crystal	symmetry	case	functional	cell volume per atom [Å³/atom]	lab value
trigonal SnTaZrS6	#156	at 4 GPa	PBE+D3(BJ)	19.2	-
orthorhombic Nb3Ag2S6Te	#38	-3% biaxial strain in the (001) plane	r²SCAN	18.9	-
rhombohedral Sn2CdZnO6	#146	-	MACE-MPA-0 (machine-learned potential)	12.7	-
hcp Mo	-	-	revPBE	16.3	Mo (Im-3m): volume 15.57 Å³/atom (diffraction)
orthorhombic PbSn2In3Li2	#47	-	PET-MAD-S 1.6 (machine-learned potential)	24.3	-
hexagonal FeMn2K3F9	#194	-	PBE+U	15.8	-
wurtzite BP	#186	-	PET-OMat-S (machine-learned potential)	11.8	BP (F-43m): volume 11.68 Å³/atom (diffraction)
trigonal Ni5Fe	#164	+1.2% uniaxial strain along [0001]	EAM (force field)	11.1	-
monoclinic Sn2Ba3As4	#14	+3.6% uniaxial strain along [001]	PET-MAD-S 1.6+D3(BJ) (machine-learned potential)	33.2	unstrained Sn2Ba3As4 (P21/c): volume 32.65 Å³/atom (diffraction)
Mo2S3Te	P3m1	-	PBE+D3(BJ)	18.8	-
monoclinic Hg3Mg3Se5S	#8	+1.5% biaxial strain in the (001) plane	PET-OMat-S (machine-learned potential)	28.6	-
trigonal SnSi2	#156	-3.6% biaxial strain in the (0001) plane	GGA-PBE	23.8	-
monoclinic AlSc3Y2N6	#12	-	PET-OMAD-S+D3(BJ) (machine-learned potential)	11.5	-
trigonal Al5InSb6	#157	+2.4% biaxial strain in the (10-10) plane	AM05	31.5	-
tetragonal ReLa2O5	#85	-	MACE-MPA-0 (machine-learned potential)	14.9	-
trigonal MoNbN2	#164	P-3m1 order with 25% unlike pairs	GGA-PBE	10.5	-